Calculated properties

When a sheet of WSSe (+3.2% biaxial strain in its plane) is calculated with HSE06@PBE, the computed Eg (direct) is 1.788 eV.

We ran optB86b-vdW on Si3GeO8 [P1, No. 1] and found that its computed Eg (direct) is 5.011 eV.

When Sn2S3Se [P3m1, No. 156] is calculated with HSE06@PBE, the computed Eg (direct) is 1.739 eV.

When Al6Ga2P7N [Cm, No. 8] ([001]–[010] shear strain: +1.5%) is calculated with PBE+D3, the computed Eg (direct) is 0.595 eV.

When Sn4S2TeSe [Pm, No. 6] is calculated with HSE06 hybrid DFT, the computed Eg (direct) is 1.107 eV.

We ran HSE06 hybrid DFT on a 2D sheet of Hf2TiSnS8 and found that its computed Eg (direct) is 1.547 eV.

We ran HSE06@PBE on SnGe2Si3N8 [Pm, No. 6] (-2% uniaxial strain parallel to [100]) and found that its computed Eg (direct) is 4.100 eV.

We ran HSE06 hybrid DFT on Li2SnWO6 [P4/m, No. 83] (pressurized to 5 GPa) and found that its computed Eg (direct) is 3.816 eV.

When 4H-silicon carbide [P63mc, No. 186] (+1% (0001) biaxial strain, out-of-plane dimension fixed) is calculated with DFT (PBEsol), the computed Eg (direct) is 3.253 eV. Experimentally, unstrained SiC (cubic, F-43m) has a smallest direct gap of 6.0 eV (300 K).

When Mg3CdF8 [Cmmm, No. 65] (+4.5% uniaxial strain parallel to [100]) is calculated with vdW-DF, the computed Eg (direct) is 5.403 eV.

When CdPb2Se2Te [Imm2, No. 44] is calculated with DFT (PBE), the computed Eg (direct) is 1.015 eV.

We ran GW (G₀W₀@PBE) on InGa5P6 [Cm, No. 8] and found that its computed Eg (direct) is 1.845 eV.

When SnBrI [P3m1, No. 156] is calculated with GW (G₀W₀@LDA), the computed Eg (direct) is 2.802 eV.

We ran GLLB-SC on macedonite (lead titanate) and found that its computed Eg (direct) is 3.647 eV.

We ran SCAN on Cd2STe [P3m1, No. 156] (+1.5% (0001) biaxial strain, out-of-plane dimension fixed) and found that its computed Eg (direct) is 0.406 eV.

When Ba2SnTiO6 [P4/mmm, No. 123] is calculated with HSE06 hybrid DFT, the computed Eg (direct) is 3.366 eV.

When SnSi5C6 [P3m1, No. 156] (+3% uniaxial strain parallel to [0001]) is calculated with GFN1-xTB (tight binding), the computed Eg (direct) is 2.527 eV.

When Ga3AlN4 [R-3m, No. 166] (+0.75% isotropic strain within the (0001) plane) is calculated with PBE+D4, the computed Eg (direct) is 1.249 eV. Measurements on Ga3AlN4 (alloy, P63mc) find a band gap of 3.95 eV (film, 106 nm, 300 K, spectroscopic ellipsometry).

We ran LDA (VWN) on ZrSiC2 [P63mc] and found that its computed Eg (direct) is 0.838 eV.

When calcite-type SrCO3 [R-3c] (-3% uniaxial strain along [1-100]) is calculated with HSE06@PBE, the computed Eg (direct) is 6.700 eV.

We ran HSE06@PBE on InAlP2 [P3m1, No. 156] and found that its computed Eg (direct) is 1.885 eV. When Al0.5In0.5P (alloy, F-43m) is measured, the smallest direct gap is 2.61 eV (film, 6e+17 carriers per cm³, p-type cladding layer in laser structure, photoreflectance).

When CdTeMoO6 [P-421m, No. 113] (+2% isotropic strain within the (001) plane) is calculated with PBE+D3(BJ), the computed Eg (direct) is 3.258 eV. In the lab, unstrained CdTeMoO6 (tetragonal, P-421m) shows a band gap of 3.59 eV.

When Bi2S2ICl [Pmn21, No. 31] is calculated with HSE06@PBE, the computed Eg (direct) is 2.751 eV.

We ran DFT (PBEsol) on CO2 [P6422] and found that its computed Eg (direct) is 6.365 eV.

We ran HSE06 hybrid DFT on Sb3AsSe3 [R3m] (+2.4% uniaxial strain along [1-100], other dimensions held) and found that its computed Eg (direct) is 1.792 eV.

When KLiBi2O6 [R32] (-3% uniaxial strain along [1-100], other dimensions held) is calculated with HSE06@PBE, the computed Eg (direct) is 0.929 eV.

When Ta2O5 [Cmmm] (started as P2/m) is calculated with GLLB-SC, the computed Eg (direct) is 5.004 eV. Experimentally, Ta2O5 (Amm2) has a band gap of 4.0 eV (powder, diffuse reflectance).

When antifluorite lithium telluride (pressurized to 1 GPa) is calculated with B3LYP, the computed Eg (direct) is 4.674 eV.

We ran r²SCAN+D3(BJ)-ATM on LiNbS3 [R3c, No. 161] (-3% isotropic strain within the (0001) plane) and found that its computed Eg (direct) is 1.119 eV.

When cubic perovskite calcium titanate (pressurized to 2.5 GPa) is calculated with GW (G₀W₀@PBEsol), the computed Eg (direct) is 4.149 eV. Measurements on CaTiO3 (orthorhombic perovskite, Pnma) at ambient pressure find a smallest direct gap of 3.5 eV (Gamma-Gamma, approximate).

When NaBiF2Cl2 [P4mm, No. 99] is calculated with PBE0, the computed Eg (direct) is 4.581 eV.

We ran HSE06@PBE on potassium orthostannate [P-43m, No. 215] and found that its computed Eg (direct) is 4.287 eV.